Ge3C (P-4m2) by PET-OMAD-S (machine-learned potential) => bulk modulus B_0 104 GPa
Sn3GeO8 (C2/m, no. 12) by MS2 => electron effective mass m* 0.19 m0
BiSbSeTe2 (R3m, no. 160) by optB88-vdW (remark: without LO-TO splitting) => highest Γ-point phonon frequency 162 1/cm
SnSiO4 (Cmmm), +1.6% biaxial strain in the (001) plane by DFT (PBEsol) => lowest Γ-point phonon frequency excluding acoustic modes (imaginary reported as negative) 145.4 1/cm
TiGeO4 (P-421m, no. 113), -2.25% biaxial strain in the (001) plane by CHGNet 0.3.0+D3(BJ) (machine-learned potential) => V/N 10 Å3/atom
InGa3P4 (P3m1, no. 156) by HSE03 => calculated minimum direct band gap 1.306 eV
TaSnS8 (P422, no. 89) by DFT (PBE) => DOS within ~0.2 eV of E_F 0.204 states/eV per atom
Ga5AsSb4 (R3m, no. 160), +2% biaxial strain in the (10-10) plane by DFT (PBEsol) => length of lattice vector c 53.21 Å, density ρ 5.375 g cm⁻³, average nearest-neighbor distance 2.598 Å, d_min(As–first shell) 2.486 Å, longest center-to-vertex distance in the As coordination polyhedron 2.592 Å, ε_⊥ (normal to the (10-10) plane) -1.232 %
hexagonal Gd2O3 (P-3m1, no. 164) by MACE-MPA-0 (machine-learned potential) => relative energy vs. the C2/m polymorph 13.74 meV atom⁻¹
LuInGa2O6 (R3, no. 146), +0.8% biaxial strain in the (0001) plane by PBEsol+D3 => calculated minimum direct band gap 2.396 eV
Hf3S4Se2 (P-3m1, no. 164) by HSEsol => calculated minimum direct band gap 1.678 eV
CdHgO2 (P4/mmm, no. 123), +2.25% uniaxial strain along [100], other dimensions held by DFT (PBEsol) => average nearest-neighbor distance 2.386 Å, d_min(Cd–first shell) 2.386 Å, longest center-to-vertex distance in the Cd coordination polyhedron 2.421 Å
In3GaAs4 (P-43m) by PET-OMat-S (machine-learned potential) => ΔH_f -0.2 eV atom⁻¹
SnSi4C5 (R3m, no. 160), +0.5% biaxial strain in the (0001) plane by DFT (PBE) => ε_⊥ (normal to the (0001) plane) -0.116 %
Mo2Se3Te (P3m1), -0.75% biaxial strain in the (0001) plane by PBE+D3(BJ) => strain energy E_s 1.622 meV atom⁻¹, ⟨σ_∥⟩ (tension positive) -1.576 GPa
Ti3Pt3GeSi2 (P-6, no. 174), +2.25% shear strain between [1-100] and [0001] by MACE-MPA-0+D3(BJ) (machine-learned potential) => strain energy E_s 2.602 meV atom⁻¹, shearing stress 2.527 GPa
ZrSe2 (P21/c, no. 14) by DFT (LDA) => Debye temperature (elastic) 260.8 K
Ni2CuAg (F-43m, no. 216) by DFT (PBEsol) => DOS within ~0.2 eV of E_F 1.282 states/eV per atom, average Fermi velocity 1.671 10⁵ m/s, spin polarisation near the Fermi level -40.99 %, largest atomic spin magnetic moment 0.216 μ_B
Sc2AlN3 (Immm, no. 71) by DFT (r2SCAN) => bulk modulus B_0 225 GPa
Ta2O5 (Pbam, no. 55) by DFT (PBEsol) => lowest Γ-point phonon frequency excluding acoustic modes (imaginary reported as negative) 51.56 1/cm, average ε_∞ 3.998, static refractive index n(0) averaged over directions 2.000; vs measured: Ta2O5 (phase not stated): electronic permittivity 4.84 (refractive index squared), refractive index 2.27 (at 488 nm)
CoNi3SiGe3 (Pm, no. 6) by MACE-MPA-0 (machine-learned potential) (remark: without LO-TO splitting) => highest Γ-point phonon frequency 338 1/cm
V2S3Se (P-3m1, no. 164) by PET-OMat-S (machine-learned potential) (remark: doubtful: it includes the strain energy of another functional's geometry) => ΔH_f -0.8 eV atom⁻¹
wurtzite GaN (P63mc) by B3LYP => calculated VBM–CBM gap 3.6 eV; vs measured: band gap 3.4 eV (wurtzite, optical)
BiSbTe3 (R3m, no. 160), at 6 GPa by rev-vdW-DF2 (remark: doubtful: the k-mesh, or the interpolation on it, may be too coarse) => DOS within ~0.2 eV of E_F 0.438 states/eV per atom
SrBiCuSe3 (Cmcm, no. 63) by SevenNet-l3i5 (machine-learned potential) => V/N 26 Å3/atom
SnSi2CGe2 (Imm2), +2.4% uniaxial strain along [010] by PET-OMAD-S (machine-learned potential) => V/N 19 Å3/atom
In2GaAlN4 (P3m1, no. 156), +1.5% biaxial strain in the (11-20) plane by DFT (PBE) => calculated VBM–CBM gap 0.3 eV
LaRhGe3 (I4mm, no. 107), +2.4% biaxial strain in the (110) plane by SCAN => DOS within ~0.2 eV of E_F 0.304 states/eV per atom
Ni5S8 (C2/m), +2% biaxial strain in the (001) plane, other dimensions held by DFT (PBE) => DOS within ~0.4 eV of E_F 0.590 states/eV per atom, strain energy E_s 5.312 meV atom⁻¹, ⟨σ_∥⟩ (tension positive) 2.817 GPa
Nb3MoRu4 (Pmmm, no. 47), at 10 GPa by DFT (r2SCAN) => lattice parameter along the a axis 2.939 Å, b 5.929 Å, length of lattice vector c 6.892 Å, density ρ 10.77 g cm⁻³, average nearest-neighbor distance 2.678 Å, d_min(Mo–first shell) 2.648 Å
ScIn2GaO6 (R3, no. 146), +0.75% biaxial strain in the (0001) plane by MACE-MPA-0 (machine-learned potential) => V/N 12 Å3/atom
4H-ZnS (P63mc), +1.6% biaxial strain in the (0001) plane by Stillinger-Weber (force field) => lowest Γ-point phonon frequency excluding acoustic modes (imaginary reported as negative) 58.56 1/cm